First-principles data

At the HSE06 level, the (100) surface of Ta8Pd in I4/mmm (4.8 Å film) shows an E_vac − EF of 3.70 eV. At the HSE06 level, V substituting for Zr in a sheet of ZrS2 (25% V) shows a valence band maximum below the vacuum level of 6.68 eV. According to WC, CoNi2Cu in #139 has a net magnetic moment μ of 0.69 μB per atom. According to BEEF-vdW, a neutral As-on-P antisite in Nb3As2P in Imm2 (36-atom cell) has an electronic DOS in a window of about ±0.4 eV centered on the Fermi energy of 0.283 states/eV per atom. According to HSE06, the (010) surface plane of CsPdBr3 in #12 (t_film = 5.4 Å) has a mean NN distance of 2.684 Å, a film thickness (nucleus to nucleus) of 3.457 Å and a min. internuclear distance of 2.421 Å. Experiment gives YBiO3 (defective fluorite-type cubic, Fm-3m) a smallest direct gap of 3.6 eV (film, spectroscopic ellipsometry and optical transmission). At the vdW-DF-cx level, YBiO3 in #161 shows a theoretical widest DOS gap near the Fermi level EF of 3.209 eV and a theoretical HOMO-LUMO gap of 3.209 eV. According to HSE06, a neutral vacancy on the Zn sublattice (next to 4 S) in CdZn3S3Se in #156 (simulation box of 32 atoms) has a theoretical widest DOS gap near the Fermi level EF of 2.424 eV and a theoretical HOMO-LUMO gap of 0.000 eV. According to EAM (force field), Ag6Al in #148 has a second-order elastic constant C44 of 25.88 GPa, a Voigt-Reuss-Hill Poisson ratio ν_VRH of 0.363, a polycrystalline longitudinal sound velocity of 3.838 km/s, a polycrystalline transverse sound velocity of 1.782 km/s and a ΘD (elastic) of 232.6 K. At the r²SCAN level, Pt substituting for Fe in FeGa3 in P42/mnm (1 in 8) (remark: doubtful) shows a substitution energy of -1.06 eV. At the r²SCAN level, a neutral vacancy on the Li sublattice in Na2LiIrCl6 in #146 (simulation box of 40 atoms) shows a net magnetic moment of the simulation cell (spin only) of 1 Bohr magnetons and a largest atomic spin magnetic moment of 0.187 Bohr magnetons. At the r2SCAN+D3(BJ)-ATM+SOC level, Te5S in #1 shows a volume per atom of 33.4 A^3/atom. According to r²SCAN, the (100) surface plane of BaLaNiRuO6 in #82 (t_film = 5.5 Å) (remark: doubtful: the run may have ended in a false, metastable or unconverged electronic or spin state) has an E_surf of 1.23 J m⁻². According to HSEsol, neutral Sn on the Bi site in Sr3PdSn3Bi2 in #157 (simulation box of 27 atoms) has an electronic DOS in a window of about ±0.4 eV centered on the Fermi energy of 0.387 states/eV per atom. At the LDA level, BiSbSTeSe in #8 shows a direction-averaged hole mass mh (harmonic mean) of 0.285 m0. At the r2SCAN+rVV10 level, Pb2Bi2AsPO10 in #1 shows a CBM effective mass of 0.61 m0. According to rMS-RPBEl, Ga-site Ge in Sc10Ga3As3 in #189 (sublattice concentration 1/6) has an electronic DOS in a window of about ±0.4 eV centered on the Fermi energy of 0.659 states/eV per atom.